{"formula": "rhombohedral SnZnAsSb(11-20) surface", "sg": "#160", "case": "d_slab = 6.4 Å", "xc": "rev-vdW-DF2", "work function [eV]": 4.94}
{"formula": "pyrite-type PdSe2(111) surface", "case": "d_slab = 10.9 Å", "xc": "DFT (PBEsol)", "work function [eV]": 5.46, "lab value": "PdSe2 (puckered pentagonal layered, Pbca): work function = 4.88 eV (film, 20 layers, Kelvin probe force microscopy)"}